Task: estimate the HSE06+D3 result for AgZnGaSe₃ in I-42d.
Answer: theoretical band gap 1.66 eV

Q: What does DD-RSH-CAM with spin-orbit coupling give for Ca₄ZnO₅ in R-3m?
A: The theoretical band gap is 6.38 eV.

Task: estimate the DFT (r2SCAN) result for Al₄SiC₄ in P6₃cm.
Answer: theoretical band gap 1.74 eV
In the lab, Al4SiC4 (hexagonal, P63mc) shows a band gap of 2.4 eV (single crystal, UV-Vis-NIR transmittance).

Q: What does hybrid DFT (HSE06) give for Hg6Si2O7 in C2/m?
A: The theoretical band gap is 2.18 eV.

Task: estimate the hybrid DFT (HSE06) result for BaAl₂Se₄ in Cccm.
Answer: theoretical band gap 4.03 eV

Task: estimate the TASK result for BaSr₃Sn₄O₁₂ in Pm.
Answer: theoretical band gap 3.07 eV

Task: estimate the hybrid DFT (HSE06) result for Cu₂CrS₄ in P-42m.
Answer: theoretical band gap 1.13 eV

Task: estimate the hybrid DFT (HSE06) result for Ti3GeO8 in P2/m.
Answer: theoretical band gap 3.20 eV

Task: estimate the hybrid DFT (HSE06) result for Ga₃AsTe₃ in Cm.
Answer: theoretical band gap 0.40 eV

Q: What does PBE0 give for Hf12Sn3TcO32 in C2?
A: The theoretical band gap is 4.58 eV.

Q: What does DFT (r2SCAN) give for CsCl-type LaSb in Pm-3m (no spin)?
A: The theoretical band gap is 0.00 eV.
Experiment gives LaSb (NaCl type, Fm-3m) a band gap of 0 eV (a metal, no gap).

Q: What does DD-r2SCANH give for TiS₃ in P2₁/m?
A: The theoretical band gap is 1.09 eV.
In experiments on it, the band gap is 0.9 eV (77 K, photocurrent spectroscopy).